Ba₂AlTaSe₆ [P4/mmm] | MS2 | calculated energy band gap 0.00 eV
Cs₂SnBr₆ [Fm-3m], keeping the Cs₂SnI₆ lattice | DFT (PBE) | mean nearest-neighbor separation 3.023 Å | average distance from the Br site to its first coordination shell 2.667 Å
ordered Hf₀.₅Zr₀.₅ [P-6m2], under an applied pressure of 4.5 GPa | DFT (PBE) | volume 22.0 A^3/atom
KCuH₂O₂ [Amm2], under an applied pressure of 6 GPa | DFT (PBE) | DOS within ~0.2 eV of EF 0.100 states/eV per atom
Fe₂Ni [Cmme] | rSCAN | total magnetic moment per atom 1.96 μB/atom
NiCu₃Al₃ [Cm] | PET-OMat-S (machine-learned potential) | E_form -0.30 eV per atom
Li₃Ag [Fm-3m] | DFT (PBE) | E_form -0.16 eV per atom
GaAl₂As₃ [Cmcm], under an applied pressure of 4 GPa | DFT (PBE) | calculated energy band gap 0.00 eV
AsAlO₃ [R3m], under an applied pressure of 3 GPa | SevenNet-l3i5+D3(BJ) (machine-learned potential) | volume 11.0 A^3/atom
hcp Tc [P6₃/mmc] | DFT (PBEsol) | volume 14.0 A^3/atom; vs expt.: volume 14.30 Å³/atom (diffraction)
InAgF2Cl2 [P4mm], at 1 GPa | PBE+D3(BJ) | DOS within ~0.2 eV of EF 0.193 states/eV per atom
Cd₃SSe₂ [P-3m1], under an applied pressure of 3 GPa | DFT (PBEsol) | unit cell dimension a 3.871 Å | cell length c 9.504 Å | calculated density 7.099 g cm⁻³ | mean nearest-neighbor separation 2.728 Å | ⟨d⟩ from the Cd site to its 6 NNs 2.740 Å
EuZrO2Cl2 [P4mm] | r2SCAN meta-GGA | total magnetic moment per atom 1.16 μB/atom
Hf3ZrO8 [P-4m2], -2.4% biaxial strain in the (001) plane | DFT (PBE) | volume 10.9 A^3/atom
LiCoOSe [R3m], at 6 GPa | HSEsol | calculated energy band gap 2.37 eV
CuZn₅O₆ [P3m1] | DFT (PBE) (remark: doubtful) | DOS within ~0.4 eV of EF 0.249 states/eV per atom | spin polarization around the Fermi energy -31.13 %
CaMgOS [R3m] | DFT (PBEsol) | calculated density 3.019 g cm⁻³ | mean nearest-neighbor separation 2.409 Å | unit cell dimension a 3.518 Å | cell length c 17.31 Å | ⟨d⟩ from the Ca site to its 3 NNs 2.381 Å
cubic BaTiO₃ | DFT (PBE) | bulk elastic modulus 161 GPa; vs expt.: bulk modulus 200 GPa (cubic perovskite)
Fe₂IrNi₅ [I4/mmm], under an applied pressure of 16 GPa | SevenNet-0 (machine-learned potential) | volume 10.6 A^3/atom
HfW₂Mo₃N₆ [P-3m1], ε_biax = +1.5% in the (11-20) plane | DFT (PBEsol) | strain perpendicular to the (11-20) plane -1.039 %
Sr₂SnTiO₆ [I4/m], ε_biax = -0.5% in the (100) plane | DFT-LDA | strain energy per atom 0.695 meV per atom | mean in-plane normal stress in the tension-positive convention -1.844 GPa
PdTe₂ [Pa-3], under an applied pressure of 3 GPa | MACE-MPA-0 (machine-learned potential) (remark: without LO-TO splitting) | top zone-centre optical mode 156 cm⁻¹
ordered W₀.₅Mo₀.₅ [Cmme] | MACE-MPA-0 (machine-learned potential) | volume 15.9 A^3/atom
HfTi3O8 [Immm] | DFT (PBE) | reciprocal of the direction-averaged inverse hole effective mass 2.769 m_0
Bi₅Sb₃ [R3m] | DFT (PBE) | arithmetic mean of the Voigt and Reuss shear moduli 16.17 GPa | Young's modulus (Voigt–Reuss–Hill average) 41.38 GPa | elastic stiffness coefficient c11 73.64 GPa | elastic stiffness coefficient c12 24.86 GPa | elastic stiffness coefficient c13 19.62 GPa | elastic stiffness coefficient c33 32.14 GPa
PbCdSSe [P3m1], +0.5% [11-20] uniaxial strain | r2SCAN meta-GGA | unit cell dimension a 4.062 Å | cell length c 6.990 Å | calculated density 7.134 g cm⁻³ | mean nearest-neighbor separation 2.849 Å | shortest S–X distance (X in the first shell) 2.742 Å | d_max from S to its first coordination shell 3.058 Å
CuCr₂O₄ [Fd-3m] | DFT (PBE) | volume 10.5 A^3/atom; vs expt.: CuCr2O4 (I41/amd): volume 10.10 Å³/atom (293 K, diffraction)
ordered Zr₀.₅Hf₀.₅N [P4/mmm] | PET-MAD-S 1.6 (machine-learned potential) | E_form -1.94 eV per atom
CoAg₃ [R-3m] | EAM (force field) | elastic stiffness coefficient c44 35.25 GPa | Poisson's ratio (Voigt–Reuss–Hill average) 0.343 | polycrystalline P-wave velocity 4.165 km/s | polycrystalline transverse sound velocity 2.036 km/s | elastic Debye temperature θD 272.1 K
ordered In₀.₅Ga₀.₅As₀.₅Sb₀.₅ [P222₁] | DFT (PBE) | volume 29.8 A^3/atom
CaLi₂Si₂ [I4/mmm], under an applied pressure of 6 GPa | DFT-LDA | volume 16.4 A^3/atom
LuBiAl₂O₆ [R3] | DFT (PBEsol) | reciprocal of the direction-averaged inverse hole effective mass 1.562 m_0